Simulation summary

When AuLaO<sub>2</sub> (space group R-3m) is calculated with DFT-PBEsol, the computed electronic band gap is 2.45 eV.

We ran SCAN on Zr<sub>4</sub>V<sub>2</sub>C<sub>3</sub> (space group P31m) and found that its DOS near E<sub>F</sub> (about ±0.2 eV) is 0.955 states/eV per atom.

We ran MS2 on CaFe<sub>2</sub>Si<sub>2</sub>N (space group I4/mmm) and found that its DOS near E<sub>F</sub> (about ±0.2 eV) is 0.237 states/eV per atom, its spin polarization P close to the Fermi level is 10.64 % and its maximum site-projected spin moment is 1.716 Bohr magnetons.

We ran PBEsol+D3(BJ) on CsRb<sub>3</sub>AuICl<sub>2</sub> (space group Pm) and found that its E<sub>form</sub> is -1.50 eV per atom.

When Fe<sub>3</sub>Al<sub>2</sub>Ge (space group P-3m1) (with the lattice vectors of Fe<sub>3</sub>Al<sub>2</sub>Si) is calculated with DFT (LDA), the DOS near E<sub>F</sub> (about ±0.2 eV) is 0.886 states/eV per atom, the spin polarization P close to the Fermi level is -40.50 % and the maximum site-projected spin moment is 0.392 Bohr magnetons.

When HfPt<sub>3</sub>S<sub>8</sub> (space group P-3m1) ((0001) plane strained biaxially by +1.5%) is calculated with r²SCAN+D3(BJ), the lowest zone-centre optic mode frequency (negative when imaginary) is 22.05 1/cm.

When CsRb<sub>2</sub>Au<sub>3</sub>As<sub>2</sub> (space group R-3m) is calculated with PET-OMAD-S+D3(BJ) (machine-learned potential), the lowest zone-centre optic mode frequency (negative when imaginary) is 49.57 1/cm.

We ran DFT-PBEsol on L12 Cu3Al (space group Pm-3m) and found that its second-order elastic constant C<sub>44</sub> is 98.04 GPa and its Poisson's ratio (Voigt–Reuss–Hill average) is 0.342.

We ran DFT-r2SCAN on Cd<sub>6</sub>S<sub>5</sub>Se (space group P3m1) and found that its electron effective mass m* is 0.14 m_e.

When MgZn<sub>3</sub>S<sub>3</sub>Se (space group P3m1) is calculated with PET-OMAD-S (machine-learned potential), the E<sub>form</sub> is -0.92 eV per atom.

When RbRhS<sub>2</sub> (space group R-3m) is calculated with DFT-r2SCAN, the average volume per atom is 21.1 Å^3/atom.

We ran MACE-MPA-0+D3(BJ) (machine-learned potential) on Be<sub>2</sub>Cd<sub>2</sub>SeTe<sub>3</sub> (space group Amm2) and found that its average volume per atom is 26.4 Å^3/atom.

We ran WC on ZnCdO2 (space group P-4m2) (remark: doubtful: it includes the strain energy of another functional's geometry) and found that its ZnO–CdO mixing energy (F-43m endmembers as reference) is 19.98 meV per atom.

We ran DFT-PBEsol on RuRh<sub>4</sub>Co<sub>5</sub> (space group P4/mmm) (remark: doubtful: it relaxed to a cell whose proportions differ from the given one's by over 8%) and found that its computed electronic band gap is 0.00 eV.

When BaHOI (space group P6<sub>3</sub>mc) is calculated with DFT-r2SCAN, the average volume per atom is 26.6 Å^3/atom.

We ran PBEsol0 on Ca6ZrSe8 (space group Fm-3m) (at 2 GPa) and found that its average volume per atom is 25.5 Å^3/atom.

When TiTaB<sub>2</sub> (space group Amm2) is calculated with SevenNet-l3i5 (machine-learned potential), the K<sub>0</sub> is 226 GPa.

We ran DFT-r2SCAN on GeSi4C (space group Cm) and found that its DOS near E<sub>F</sub> (about ±0.4 eV) is 0.099 states/eV per atom.

When ZrIrCoAl (space group F-43m) ((001) plane strained biaxially by -1.2%) is calculated with DFT-HSE06 (remark: without LO-TO splitting), the highest-frequency Γ mode without LO–TO splitting is 292 1/cm.

When ordered Ta<sub>0.25</sub>Nb<sub>0.75</sub>P (space group Cm) is calculated with DFT-r2SCAN, the lattice parameter along the a axis is 11.92 Å, the unit-cell edge length b is 3.337 Å, the c-axis length is 6.666 Å, the volumetric mass density is 7.613 g cm⁻³, the mean nearest-neighbour distance is 2.536 Å and the β (conventional cell) is 106.2 degrees.

We ran DFT-r2SCAN on Zr<sub>6</sub>C<sub>2</sub>N (space group P-31m) and found that its DOS near E<sub>F</sub> (about ±0.2 eV) is 0.847 states/eV per atom.

When Co<sub>3</sub>PdC (space group Pm-3m) is calculated with DFT-PBEsol, the lowest zone-centre optic mode frequency (negative when imaginary) is -49.51 1/cm.

We ran WC on ZrZn<sub>2</sub>Ga (space group Fm-3m) and found that its DOS near E<sub>F</sub> (about ±0.2 eV) is 0.583 states/eV per atom and its mean carrier speed at the Fermi energy is 6.250 10⁵ m/s.

Experimentally, unstrained Si3N4 (P63/m) has a volume of 10.39 Å³/atom (150 K, diffraction). We ran GFN1-xTB (tight binding) on β-silicon nitride (space group P6<sub>3</sub>/m) ((0001) plane strained biaxially by +1%) and found that its average volume per atom is 11.5 Å^3/atom.